Calculations on intermetallic BaPt3 (R-3m, no. 166) (-4.5% uniaxial strain along [11-20], other dimensions held) with MACE-MPA-0 (machine-learned potential) (remark: without LO-TO splitting) yield a top optical phonon of 198 cm⁻¹.

Calculations on the barium cadmium bismuth hydride BaCdBiH (P3m1, no. 156) with MACE-MPA-0 (machine-learned potential) (remark: without LO-TO splitting) yield a top optical phonon of 1012 cm⁻¹.

Calculations on Ga3B2Sb5 (R3m, no. 160) with r2SCAN meta-GGA (remark: without LO-TO splitting) yield a top optical phonon of 567 cm⁻¹.

With PET-OMat-S+D3(BJ) (machine-learned potential), we obtain for 1T-HfS2 (P-3m1) (+1.5% biaxial strain in the (0001) plane) (remark: without LO-TO splitting) a top optical phonon of 330 cm⁻¹. In experiments on unstrained HfS2 (P-3m1), the highest zone-centre phonon is 338 cm⁻¹ (Raman at room temperature).

With SevenNet-l3i5 (machine-learned potential), we obtain for the tantalum carbide Ta6C5 (C2/m, no. 12) (+1% biaxial strain in the (001) plane) (remark: without LO-TO splitting) a top optical phonon of 678 cm⁻¹.

Calculations on Hg2ZnCdSTe3 (Amm2, no. 38) (-2.4% biaxial strain in the (001) plane) with DFT (PBEsol) (remark: without LO-TO splitting) yield a top optical phonon of 238 cm⁻¹.

With optB88-vdW, we obtain for LaSbAs (P-6m2, no. 187) (remark: without LO-TO splitting) a top optical phonon of 112 cm⁻¹.

With PET-MAD-S 1.6 (machine-learned potential), we obtain for the barium vanadium nitride BaVN3 (Cmcm, no. 63) (remark: without LO-TO splitting) a top optical phonon of 1166 cm⁻¹.

With DFT (PBEsol), we obtain for MgMn2Au3 (P4/mmm) (remark: not the ground state; without LO-TO splitting) a top optical phonon of 249 cm⁻¹.

With PET-OMAD-S (machine-learned potential), we obtain for the scandium indium gallium nitride Sc2In3Ga3N8 (P3m1, no. 156) (remark: without LO-TO splitting) a top optical phonon of 669 cm⁻¹.

Calculations on chalcopyrite AgTlSe2 (I-42d) with r2SCAN meta-GGA (remark: without LO-TO splitting) yield a top optical phonon of 175 cm⁻¹.

With PET-MAD-S 1.6 (machine-learned potential), we obtain for the zinc mercury sulfide Zn4HgS5 (R3m, no. 160) (remark: without LO-TO splitting) a top optical phonon of 335 cm⁻¹.

With HSE06 hybrid DFT, we obtain for the rubidium scandium oxide RbScO2 (P63/mmc, no. 194) (+1% uniaxial strain along [1-100]) (remark: without LO-TO splitting) a top optical phonon of 607 cm⁻¹.

With r2SCAN+D3(BJ)-ATM, we obtain for dimagnesium titanate (P-3m1, no. 164) (+4.5% shear strain between [1-100] and [0001]) (remark: without LO-TO splitting) a top optical phonon of 776 cm⁻¹. Experimentally, unstrained Mg2TiO4 (alloy, Fd-3m) has a highest zone-centre phonon of 728 cm⁻¹ (Raman spectroscopy).

Calculations on the scandium sulfide Sc2S (P-3m1, no. 164) with WC (remark: without LO-TO splitting) yield a top optical phonon of 347 cm⁻¹.

Calculations on intermetallic V4CrFe (P4/mmm, no. 123) with DFT (PBEsol) (remark: without LO-TO splitting) yield a top optical phonon of 341 cm⁻¹.

Calculations on CdInGaSe2Te2 (C2) (at 2 GPa) with DFT (PBEsol) (remark: without LO-TO splitting) yield a top optical phonon of 242 cm⁻¹.

Calculations on zinc-blende CdTe (F-43m) with optB88-vdW (remark: doubtful: the differences between the cells may be largely numerical noise or rounding; without LO-TO splitting) yield a top optical phonon of 134 cm⁻¹. As measured, it has a highest zone-centre phonon of 141 cm⁻¹ (Raman scattering).

Calculations on stannite CZGeSe (I-42m, no. 121) (+1.8% shear strain between [001] and [100]) with r2SCAN meta-GGA (remark: without LO-TO splitting) yield a top optical phonon of 265 cm⁻¹.

With r2SCAN meta-GGA, we obtain for K2AlTlI6 (R3) (remark: without LO-TO splitting) a top optical phonon of 210 cm⁻¹.

Calculations on GaAl4As4Bi (I-4m2, no. 119) with GFN1-xTB (tight binding) (remark: without LO-TO splitting) yield a top optical phonon of 333 cm⁻¹.

Calculations on Mg2SSe (R-3m) (at 10 GPa) with r2SCAN meta-GGA (remark: without LO-TO splitting) yield a top optical phonon of 389 cm⁻¹.

Calculations on HfIr (P4/mmm) (on the lattice of NbIr) with DFT (PBEsol) (remark: without LO-TO splitting) yield a top optical phonon of 167 cm⁻¹.

Calculations on GaAl3As2BiSb (Cm, no. 8) with PET-OMat-S (machine-learned potential) (remark: without LO-TO splitting) yield a top optical phonon of 339 cm⁻¹.

Calculations on LiZnPO4 (I-4) with DFT (PBEsol) (remark: without LO-TO splitting) yield a top optical phonon of 996 cm⁻¹.

Calculations on intermetallic Y2Mn2Ga (Cmmm, no. 65) with HSEsol (remark: without LO-TO splitting) yield a top optical phonon of 328 cm⁻¹.

With DFT (PBEsol), we obtain for CaHOF (R3m, no. 160) (+1.6% biaxial strain in the (0001) plane) (remark: without LO-TO splitting) a top optical phonon of 3436 cm⁻¹.

With r2SCAN meta-GGA, we obtain for the strontium copper oxide SrCu2O2 (I41/amd, no. 141) (-2% uniaxial strain along [001]) (remark: without LO-TO splitting) a top optical phonon of 625 cm⁻¹.

With r2SCAN meta-GGA, we obtain for the lithium silver hafnium selenide LiAg3HfSe4 (P-43m, no. 215) (remark: without LO-TO splitting) a top optical phonon of 224 cm⁻¹.

Calculations on SnGeSeTe (Pmc21, no. 26) with rVV10 (remark: without LO-TO splitting) yield a top optical phonon of 182 cm⁻¹.

With DFT (PBEsol), we obtain for Al4PAs3 (I-42m) (remark: without LO-TO splitting) a top optical phonon of 403 cm⁻¹.

Calculations on Rb2SrMgBi2 (P-4m2) (on the lattice of Cs2SrMgBi2) with DFT (PBEsol) (remark: without LO-TO splitting) yield a top optical phonon of 171 cm⁻¹.